Calculated properties

Q: What does SevenNet-0 (machine-learned potential) give for CaCu5-type YCo5 (-2% uniaxial strain along [11-20])?
A: The volume is 14 Å³/atom.
In experiments on unstrained YCo5 (P6/mmm), the volume is 14.06 Å³/atom (diffraction).

Task: estimate the MACE-MPA-0 (machine-learned potential) result for CuInGe2O6 [No. 146].
Answer: volume 11 Å³/atom

Q: What does EAM (force field) give for Mo4Co3Ni3 [No. 156]?
A: The volume is 14 Å³/atom.

Task: estimate the r2SCAN result for pyrite-type PbO2.
Answer: volume 13 Å³/atom
In the lab, PbO2 (P42/mnm) shows a volume of 13.88 Å³/atom (diffraction).

Q: What does PBEsol give for Fe4CoIn2 [No. 166] (-1.5% uniaxial strain along [0001])?
A: The volume is 13 Å³/atom.

Q: What does SevenNet-0 (machine-learned potential) give for CdMn3Se2Te2 [R3m] (at 2 GPa) (remark: not the ground state)?
A: The volume is 29 Å³/atom.

Task: estimate the PBEsol result for MoRuIrO6 [P-3m1] (at 4 GPa).
Answer: volume 9 Å³/atom

Task: estimate the PET-MAD-S 1.6+D3(BJ) (machine-learned potential) result for HCl3 [No. 11].
Answer: volume 23 Å³/atom

Task: estimate the PBEsol result for Pd5PbSb [No. 123].
Answer: volume 17 Å³/atom

Q: What does MACE-MPA-0 (machine-learned potential) give for LaPd [Cmcm]?
A: The volume is 26 Å³/atom.

Q: What does HISS give for Hf3Zr2VN6 [No. 156]?
A: The volume is 11 Å³/atom.

Q: What does rev-vdW-DF2 give for Zr3Pt2S7Se3 [No. 156]?
A: The volume is 22 Å³/atom.

Task: estimate the MACE-MPA-0 (machine-learned potential) result for BeCaTe2 [No. 122].
Answer: volume 29 Å³/atom

Task: estimate the r2SCAN-L result for In3P2Sb [I4/mmm] (at 2 GPa).
Answer: volume 23 Å³/atom

Q: What does PBEsol give for CrPt6Cu [No. 123] (P4/mmm order with 67% unlike pairs)?
A: The volume is 14 Å³/atom.

Task: estimate the r2SCAN result for Li3AsSe4 [P-43m].
Answer: volume 24 Å³/atom

Q: What does PBEsol give for CuGaSnSe4 [No. 74]?
A: The volume is 22 Å³/atom.

Task: estimate the PBEsol result for Cs4RbKSb2 [No. 189].
Answer: volume 50 Å³/atom

Q: What does SevenNet-l3i5 (machine-learned potential) give for HfNiSi3 [P2/m]?
A: The volume is 15 Å³/atom.

Q: What does HSE06 give for La7YO12 [No. 6] (+1.6% biaxial strain in the (001) plane)?
A: The volume is 16 Å³/atom.

Q: What does HSE06+D3 give for C4H5F3O3 [P-1] (at 6 GPa)?
A: The volume is 8 Å³/atom.
In the lab, C4H5F3O3 (P-1) at ambient pressure shows a volume of 9.98 Å³/atom (100 K, diffraction).

Task: estimate the optPBE-vdW result for MgCu2O3 [Pmmn] (+0.5% uniaxial strain along [100]).
Answer: volume 10 Å³/atom
As measured, unstrained MgCu2O3 (Pmmn) has a volume of 9.94 Å³/atom (diffraction).

Q: What does PBEsol give for Sr3CaAu6Ag2 [F222] (at 0.5 GPa)?
A: The volume is 24 Å³/atom.

Task: estimate the rev-vdW-DF2 result for Pb3SnS4 [No. 25] (+1.2% uniaxial strain along [010]).
Answer: volume 26 Å³/atom